HgZn3S3Se [P3m1] by PET-OMat-S (machine-learned potential) -> shear modulus (Hill average) 24.61 GPa, Young's modulus (Hill average) 64.73 GPa, elastic constant C11 87.62 GPa, elastic constant C12 41.15 GPa, elastic constant C13 38.30 GPa, elastic constant C33 118.2 GPa
silver gallium aluminum oxide Ag2GaAlO4 [C2/m] by rSCAN -> energy of formation -1.74 eV per atom
InAl2PAs2 [I-4m2], at 0.5 GPa by GGA-PBE -> calculated band gap 1.26 eV
Al-Y-Li compound AlY6Li [P-6m2] by r²SCAN -> density of states within about 0.2 eV of the Fermi level 1.183 states/eV per atom
hafnium tantalum carbide HfTa4C5 [Immm] by r²SCAN -> longest distance from C to its first shell of neighbours 2.275 Å
Pd2TeSe3 [P21], +1.6% biaxial strain in the (010) plane by GGA-PBE -> density of states within about 0.4 eV of the Fermi level 0.545 states/eV per atom
lutetium gallium oxide LuGaO3 [R3c] by GGA-PBE -> energy of formation -2.61 eV per atom
lead tungsten oxide PbWO5 [I4mm] by HSE06@PBE -> calculated smallest direct gap 2.582 eV
Ag-In compound AgIn2 [I4/mmm], at 0.5 GPa by r²SCAN -> calculated band gap 0.00 eV [observed: AgIn2 (C16, I4/mcm) at ambient pressure: band gap = 0 eV (a metal, no gap)]
zirconium tin oxide ZrSnO4 [P-3m1], -0.75% biaxial strain in the (0001) plane by LDA -> volume 12.9 Å³ per atom
tungsten molybdenum nitride WMoN2 [P-3m1] by GGA-PBEsol -> lattice constant a 2.832 Å, lattice constant c 5.696 Å, density 12.92 g/cm³, mean distance to the nearest neighbour 2.166 Å, shortest distance from Mo to its first shell of neighbours 2.172 Å, longest distance from Mo to its first shell of neighbours 2.172 Å
TaWS2Se2 [P3m1], +1% biaxial strain in the (0001) plane by r2SCAN+D3(BJ) -> lattice constant a 3.340 Å, lattice constant c 25.24 Å, density 7.992 g/cm³, mean distance to the nearest neighbour 2.497 Å, shortest distance from Se to its first shell of neighbours 2.546 Å, longest distance from Se to its first shell of neighbours 2.584 Å
Al7P4As2Sb [Cm] by GGA-PBEsol -> energy of formation -0.44 eV per atom
KGeI3 [Pm-3m] by LDA -> Poisson's ratio (Hill average) 0.272, longitudinal speed of sound in a polycrystal 3.097 km/s, transverse speed of sound in a polycrystal 1.734 km/s, elastic Debye temperature 171.0 K
SiSn [Fm-3m], +1.5% biaxial strain in the (001) plane, other dimensions held by GGA-PBE -> lowest optical phonon at the zone centre (negative if imaginary) 157.0 cm⁻¹
FeOCl-type TiNBr, -0.75% biaxial strain in the (001) plane by PBE+D3(BJ) -> lattice constant a 3.322 Å, lattice constant b 3.896 Å, lattice constant c 8.315 Å, density 4.376 g/cm³, mean distance to the nearest neighbour 2.189 Å, shortest distance from Ti to its first shell of neighbours 1.988 Å [observed: TiNBr (Pmmn): a = 3.349, b = 3.927, c = 8.332 Å (diffraction, on the paper's own axes)]
LiSrLaZr3O9 [P3m1] by GGA-PBEsol (remark: doubtful: it includes the strain energy of another functional's geometry) -> energy of formation -3.33 eV per atom
lutetium palladium germanide Lu4PdGe8 [Pmm2], at 10 GPa by LDA -> density of states within about 0.4 eV of the Fermi level 0.320 states/eV per atom
WMoSe4 [C2/m], -4.5% uniaxial strain along [010] by optB88-vdW -> hole mass (harmonic mean over directions) 0.989 m_e
Mg-Cu compound Mg2Cu5 [I4/mmm], -1.5% biaxial strain in the (001) plane by GGA-PBE -> density of states within about 0.2 eV of the Fermi level 0.318 states/eV per atom, mean in-plane stress, positive in tension -1.146 GPa
cesium palladium iodide Cs2PdI6 [I4/mmm], -0.5% biaxial strain in the (001) plane by GGA-PBEsol -> calculated smallest direct gap 0.526 eV
Al4P3Bi [Amm2] by GGA-PBE -> density 3.627 g/cm³, mean distance to the nearest neighbour 2.433 Å, lattice constant a 4.037 Å, lattice constant b 8.108 Å, lattice constant c 11.46 Å, mean distance from the Bi site to its 4 nearest neighbours 2.638 Å
lithium tantalum oxide LiTaO3 [R3], R3 order with 61% unlike pairs by MACE-MPA-0 (machine-learned potential) -> volume 12.1 Å³ per atom [observed: LiTaO3 (R3c): volume = 10.56 Å³/atom (diffraction)]
cobalt nickel silicide CoNiSi4 [P4/mmm] by GGA-PBE -> energy of formation -0.44 eV per atom